With HSE06+D3(BJ), we obtain for Zr2SiAsTe2 (P-4m2) an E_f of -1.08 eV per atom. Calculations on ordered GeS0.25Se0.75 (R-3m) with PET-MAD-S 1.6 (machine-learned potential) yield a polycrystalline shear modulus in the Voigt-Reuss-Hill approximation of 36.54 GPa, a Hill Young's modulus EH of 90.44 GPa, a single-crystal elastic constant C11 of 104.2 GPa, a single-crystal elastic constant C12 of 26.31 GPa, a single-crystal elastic constant C13 of 42.56 GPa and a single-crystal elastic constant C33 of 85.67 GPa. With PET-MAD-S 1.6 (machine-learned potential), we obtain for GaIn3Sb3As (Pmm2) (remark: without LO-TO splitting) a highest Γ-point phonon frequency of 219 cm-1. Calculations on Fr2Mn2BrCl5 (Amm2) (+2.4% axial strain along [100] at fixed cross-section) with RS-DDH (remark: not the ground state) yield a maximum site-projected spin moment of 4.587 Bohr magnetons. With HSEsol, we obtain for Li2CuVS3Se (Cm) a transverse wave speed cT in a polycrystalline solid of 1.836 km/s and a Debye temperature derived from elastic moduli of 211.8 K. With DFT-HSE06, we obtain for Ca3CuAl3Si2 (P-62m) an average DOS within approximately ±0.2 eV of the Fermi level of 0.181 states/eV per atom. Calculations on TiIn3 (I4/mmm) with HSE12s yield a single-crystal elastic constant C13 of 45.47 GPa, a single-crystal elastic constant C33 of 141.6 GPa, a single-crystal elastic constant C44 of 41.70 GPa, a Poisson's ratio (Voigt–Reuss–Hill average) of 0.273, a polycrystalline longitudinal sound velocity of 4.307 km/s and a transverse wave speed cT in a polycrystalline solid of 2.405 km/s. Calculations on Cd3MgS2Te2 (P3m1) (under 6 GPa) with DFT-r2SCAN (remark: without LO-TO splitting) yield a highest Γ-point phonon frequency of 412 cm-1. Calculations on RuIr7 (Fm-3m) with optB88-vdW (remark: doubtful: it includes the strain energy of another functional's geometry) yield an E_f of -0.01 eV per atom. With MS-PBEl, we obtain for TiTaRe2 (Pmmm) a volume of 15.4 Å^3/atom. With HSEsol+SOC, we obtain for InSnSb (P3m1) (uniaxial [0001] strain of -1.5%) an average DOS within approximately ±0.2 eV of the Fermi level of 0.306 states/eV per atom, a strain energy of 0.910 meV/atom and a longitudinal stress in uniaxial tension (+) or compression (−) of -0.556 GPa. Calculations on SrAlPd2Ga (I-4m2) (keeping the SrMgPd2Ga lattice) with r2SCAN+rVV10 yield an average DOS within approximately ±0.2 eV of the Fermi level of 0.463 states/eV per atom. With DFT-r2SCAN, we obtain for Cu2SnGeP4 (I-4) a ρph(300 K) in the ab plane of 32.42 micro-ohm cm, a ρph(300 K) along c of 29.06 micro-ohm cm, an EPC constant λ of 0.577 and a conduction-electron mean free path at room temperature of 6.116 nm. Calculations on Sn3CdO4 (Amm2) (keeping the Sn3ZnO4 lattice) with r2SCAN+rVV10 yield an average DOS within approximately ±0.2 eV of the Fermi level of 0.033 states/eV per atom. With GFN1-xTB (tight binding), we obtain for GeBi2Se4 (R-3m) (under 1.5 GPa) (remark: without LO-TO splitting) a highest Γ-point phonon frequency of 214 cm-1. With PBEsol+SOC, we obtain for ZrIrCoAl (F-43m) an average DOS within approximately ±0.2 eV of the Fermi level of 0.385 states/eV per atom, a maximum site-projected spin moment of 0.932 Bohr magnetons and a maximum on-site orbital magnetic moment (absolute value) of 0.016 Bohr magnetons. With r2SCAN+D4, we obtain for CdMg2S2Se (R3m) (under 8 GPa) a calculated VBM–CBM gap of 2.42 eV. With SCAN+rVV10, we obtain for Ta4Cr3 (P6/mmm) a calculated VBM–CBM gap of 0.00 eV. With DFT-HSE06, we obtain for copper(II) selenide (CuSe) (C2/m) an average DOS within approximately ±0.4 eV of the Fermi level of 0.277 states/eV per atom. Calculations on Sr2PdPtH8 (C2/m) with DFT-r2SCAN yield a directionally averaged hole effective mass (harmonic mean) of 0.856 m_e. With DFT (LDA), we obtain for PdCu2 (Fd-3m) a calculated VBM–CBM gap of 0.00 eV. With DFT-HSE06, we obtain for Ba4AsBr5 (Immm) a cell parameter a of 4.924 Å, a cell length b of 8.927 Å, a lattice parameter c of 18.62 Å, a mass density of 4.155 g/cm^3, a mean nearest-neighbour distance of 3.260 Å and a mean separation ⟨d⟩ between bromine and its 4 closest neighbors of 3.347 Å. With DFT-r2SCAN, we obtain for TiAg (P-3m1) (superlattice period 2 + 2) an average DOS within approximately ±0.4 eV of the Fermi level of 0.822 states/eV per atom, a direction-averaged Drude plasma frequency of 2.524 eV, an in-plane Drude plasma frequency of 2.452 eV, a free-carrier plasma energy in the c direction of 2.663 eV, a product of resistivity and electron mean free path, averaged over directions of 18.86 10⁻¹⁶ Ω m² and a basal-plane ρλ of 20.34 10⁻¹⁶ Ω m². Calculations on wurtzite boron nitride (uniaxial [11-20] strain of -1.5%) with non-SCC DFTB (tight binding) yield a volume of 6.3 Å^3/atom. Experimentally, unstrained BN (F-43m) has a volume of 5.91 Å³/atom (diffraction).